Computed values

tetragonal Br2 I1 Pb1 Rb1 (space group P4/mmm)
functional: PET-OMAD-S (machine-learned potential)
remark: without LO-TO splitting
maximum zone-center phonon frequency (no LO-TO splitting): 96 1/cm

monoclinic Al4 As3 Sb1 (space group Cm)
functional: SevenNet-l3i5+D3(BJ) (machine-learned potential)
G_VRH: 26.55 GPa
isotropic Young's modulus in the Voigt–Reuss–Hill (VRH) scheme: 69.75 GPa
isotropic Poisson ratio (VRH): 0.314
calculated Vickers hardness (empirical relation): 4.009 GPa
polycrystalline longitudinal sound velocity: 5.034 km s⁻¹
polycrystalline shear wave velocity: 2.624 km s⁻¹

tetragonal hafnium titanium nitride (HfTiN₂) (space group P4/mmm), ε_biax = +1% in the (001) plane
functional: revPBE
DOS within ~0.2 eV of E_F: 0.443 states/eV per atom
Fermi-surface average of v_F: 6.935 10⁵ m/s
mean biaxial stress (tension positive): 5.504 GPa

ZnGeO2 (space group P4mm)
functional: rev-vdW-DF2
remark: without LO-TO splitting
maximum zone-center phonon frequency (no LO-TO splitting): 561 1/cm

monoclinic Al2 As1 Ga2 N2 P1 (space group P2), +1.5% biaxial strain in (001), no Poisson relaxation
functional: r2SCAN
remark: doubtful
DOS within ~0.2 eV of E_F: 0.059 states/eV per atom

Zn3NCl3 (space group Pm-3m)
functional: PET-OMat-S (machine-learned potential)
lowest q = 0 optical phonon frequency ν_opt (minus sign if imaginary): -185.9 1/cm

rhombohedral C3 Si2 (space group R3m)
functional: HSEsol
calculated electronic band gap: 1.1 eV

B2 TaRu
functional: PBEsol
volume: 15 Å³/atom
lab value: volume = 16.19 Å³/atom (diffraction)